DFT results

We ran r2SCAN on antimony dissolved at low concentration in Hf4ScN4 (space group #87) and found that its heat of solution of Sb is 3.87 eV, its heat of solution of Sb at saturation is 4.97 eV and its change of volume by one atom of Sb is 14.6 Å³.
We ran HSE06 on Ag2CdSiTeSe3 (space group P1) and found that its calculated least direct gap is 1.76 eV and its calculated band gap with spin-orbit coupling is 1.63 eV.
We ran r2SCAN on SnCdNa2S4 (space group #82) and found that its volume is 26.6 Å³/atom.
When U3RbO9 (space group #191) is calculated with r2SCAN (remark: the magnetic order is undecided), the largest atomic moment is 0.30 μB, the magnetisation is 0.05 T, the size of the spin polarisation at Fermi level is 100 % and the lead of parallel spins over the best other order is 0.0 meV per magnetic atom.
When Nb2Ti2SrO6 (space group #123) is calculated with HSE06, the calculated band gap is 0.00 eV.
When Ni2LaSi (space group #63) (slab: large) is calculated with r2SCAN (remark: +2.03 eV on another face), the adsorption energy of C by r2SCAN is 1.66 eV.
When cadmium diarsenide (space group #98) is calculated with r²SCAN+rVV10, the elongation of the equilibrium shape is 1.15, the flatness of the equilibrium shape is 1, the mean surface energy of the equilibrium shape is 0.674 J/m², the formation energy of a 5 nm particle is 0.000 eV per atom and the sphericity of the equilibrium shape is 0.95.
We ran r2SCAN on AlZr2B6 (space group #191) and found that its formation energy is -0.67 eV/atom.
When the (013) surface of TcFe4 (space group Fmmm) is calculated with r2SCAN, the surface energy is 2.68 J/m2.
When Ag2CdSiS4 (space group Pc) is calculated with r²SCAN+rVV10, the formation energy is -0.57 eV/atom.
When Mo15TaCa8O32 (space group #5) is calculated with r²SCAN+U, the volume is 12.6 Å³/atom.
When Al2MoTi3(21-32) surface (space group #164) is calculated with r2SCAN, the work function is 3.83 eV.
We ran HSE06 on SnBaS3 (space group #19) and found that its volume is 30.1 Å³/atom.
When Al3Cu2Sr (space group #63) is calculated with r²SCAN, from the Fermi surface, the mean plasma frequency is 3.15 eV.
When IrGa3 (space group P42/n) is calculated with r²SCANh, the formation energy is -0.45 eV/atom. Experimentally, IrGa3 (P42/mnm) has a formation enthalpy of -165 kJ/mol, or -0.427 eV/atom (298 K, direct synthesis calorimetry).
When the (10-12) surface of Ni4Ta2O9 (space group P-3c1) is calculated with r2SCAN, the surface energy is 1.20 J/m2.
When Pt3CaLi2(20-21) surface (space group #191) is calculated with r2SCAN, the work function is 3.41 eV.
When HgGaSbTe (space group R3m) is calculated with HSE06, the calculated least direct gap is 0.23 eV.
We ran PBEsol on Hf3OsCu2 (space group P-3m1) and found that its calculated band gap is 0.00 eV.
When NbAlO3 (space group #148) is calculated with r²SCAN+rVV10 (remark: the magnetic order is undecided), the largest atomic moment is 0.47 μB and the magnetisation is 0.00 T.
We ran r2SCAN on Au2TeS (space group Cm) and found that its net magnetic moment is 0.00 μB/atom.
We ran r²SCAN+rVV10 on aluminium monoselenide(0001) surface (space group #160) and found that its surface energy is 0.12 J/m2.
We ran r2SCAN on barium hexagallate (BaGa12O19) and found that its net magnetic moment is 0.00 μB/atom.
We ran RPBE on Ga3Ti5Mg(10-10) surface (space group #193) (remark: on the Ti2Ga side of (10−10), with the saddle 0.26 eV below the gas) and found that its barrier to splitting gaseous H2O in RPBE is 0.00 eV.